DFT results

Crystal, Symmetry, measured, Method, Volume [Å3/atom]
Al(CO3)F, "P-6, hexagonal", -, r2SCAN, 12.4
Na2NiAlO4, "C2/m, monoclinic", -, r2SCAN+U, 9.6
Tl3Au4Te3, "P-1, triclinic", -, PBEsol, 27.7
Ce2Ir5B2, "R-3m, rhombohedral", volume = 15.16 Å³/atom (diffraction), r2SCAN, 15.2